Computed values

[PBE] Ru3Co2Ga5 in R-3m, No. 166, +3% biaxial strain in (0001), no Poisson relaxation: average nearest-neighbour interatomic distance = 2.534 Å, shortest Co nearest-neighbour distance = 2.493 Å, longest Co–neighbour distance in the first coordination sphere = 3.014 Å
[LDA] InB2N3, two-dimensional (2D) nanosheet, uniaxially strained in-plane by +0.75%, normal to a shortest lattice vector: ionization potential (IP) = 5.54 eV
[MACE-MPA-0 (machine-learned potential)] ordered Sn0.5Si0.5O2 in I4_1md, No. 109 (remark: without LO-TO splitting): highest-frequency Γ mode without LO–TO splitting = 841 cm-1
[HSE06@PBE] α-LiH2N in I-4, No. 82, -3% equibiaxial strain in (110): computed band gap = 4.95 eV
[SevenNet-l3i5 (machine-learned potential)] Mn4Fe4CO in Pmmm, No. 47 (remark: doubtful: it relaxed to a cell whose proportions differ from the given one's by over 8%): atomic volume = 9.8 Å³ per atom
[PBE] cubic cesium lead chloride, +1.6% equibiaxial strain in (111): elastic strain energy = 1.425 meV/atom, half-trace of the in-plane stress tensor (compression negative) = 0.379 GPa
[PBE+D3(BJ)] GaVTe4 in P2/m, -1% uniaxial strain along [001]: atomic volume = 25.5 Å³ per atom
[r2SCAN+D3(BJ)] Nb2W2SSe7 in P3m1, No. 156, at 8 GPa: atomic volume = 18.7 Å³ per atom
[PBE] GeY2S4 in I-4m2, +1.5% uniaxial strain along [001]: average transverse strain = -0.168 %
[HSEsol] antiperovskite La3InO in Pm-3m, No. 221: computed band gap = 0.00 eV; vs lab value: band gap = 0 eV (perovskite, a metal, no gap)
[r²SCAN] TaInS2 in P6_3/mmc, No. 194 (remark: without LO-TO splitting): highest-frequency Γ mode without LO–TO splitting = 395 cm-1
[r2SCAN+D3(BJ)] CdMgSn2O6 in R3, No. 146, +2.4% equibiaxial strain in (11-20): conduction-band effective mass = 0.24 m₀
[PBEsol] CuAu-ordered Al0.5Ga0.5N in P-4m2, No. 115: computed E_g^dir = 2.775 eV
[CHGNet 0.3.0+D3(BJ) (machine-learned potential)] Sb2Te3 (antimony telluride) in R-3m, No. 166, +2% equibiaxial strain in (0001): atomic volume = 31.7 Å³ per atom; vs lab value: unstrained Sb2Te3 (R-3m): volume = 31.97 Å³/atom (302 K, diffraction)
[TPSS] L12 PtNi3 in Pm-3m, No. 221: net spin moment = 0.63 Bohr magnetons per atom; vs lab value: saturation moment per atom = 0.415 μB (Cu3Au type, 0 K, ordered state)
[PBE] Ta2NbRu3 in P4/mmm, No. 123: computed band gap = 0.00 eV
[PBE] PbGeSiO6 in P2, No. 3, cell parameters taken from SnGeSiO6: average nearest-neighbour interatomic distance = 1.724 Å, mean bond length between the Pb site and its 4 nearest neighbours = 2.069 Å
[HSE06@PBE] Y3Si6N11 in P4bm, No. 100, +3% biaxial strain in (001), no Poisson relaxation: computed band gap = 4.26 eV
[PBEsol] BaSnZr2O6 in P4/mmm: formation energy per atom = -2.90 eV/atom
[PBE] TiSSe, sheet, on the lattice of SnSSe: E_vac − E_CBM = 5.45 eV
[PBEsol] Cu2In2S3Se in C2, +1% uniaxial strain along [010]: longest In–neighbour distance in the first coordination sphere = 2.591 Å, average transverse strain = -0.400 %
[GFN1-xTB (tight binding)] ordered Si2.5Ge0.5N4 in Pm, No. 6, +4.5% equibiaxial strain in (001): conduction-band effective mass = 1.11 m₀
[PBE] Ag5CuSn2 in Pm, No. 6, +3% equibiaxial strain in (001): elastic strain energy = 8.800 meV/atom
[GLLB-SC] ordered Cd0.5Zn0.5Te in R3m, No. 160: hole conductivity effective mass (directional harmonic mean) = 0.209 m₀
[PET-OMat-S (machine-learned potential)] MnNbAs2 in P-3m1, No. 164: Hill-averaged shear modulus G_H = 71.23 GPa, Young's modulus E in the Hill approximation = 173.3 GPa, elastic constant C11 = 149.8 GPa, elastic constant C12 = 55.52 GPa, elastic constant C13 = 82.50 GPa, elastic constant C33 = 194.9 GPa
[PBE0] Sc2Al3BN6 in Cm, No. 8: computed band gap = 4.64 eV
[r²SCAN] Li2Sn2O5 in Ccc2, No. 37 (remark: doubtful: it includes the strain energy of another functional's geometry): formation energy per atom = -1.79 eV/atom
[EAM (force field)] CoFe in C2/m, No. 12: atomic volume = 11.4 Å³ per atom; vs lab value: CoFe (Pm-3m): volume = 11.66 Å³/atom (diffraction)
[PBE] Ta2Nb4Mn6Ni in R-3m, No. 166: atomic volume = 14.2 Å³ per atom
[SevenNet-0 (machine-learned potential)] Na3Cl2Br in P-6m2, No. 187, -1.5% equibiaxial strain in (0001): elastic strain energy = 1.673 meV/atom, half-trace of the in-plane stress tensor (compression negative) = -0.756 GPa
[MACE-MPA-0 (machine-learned potential)] La2NiTiO6 in P4/mmm: minimum optical phonon frequency ω_min at the Γ point (imaginary modes negative) = -90.84 cm-1
[r²SCAN] Hf2ZrNb2N5 in R-3m, No. 166: density of states within about 0.2 eV of the Fermi energy = 0.357 states/eV per atom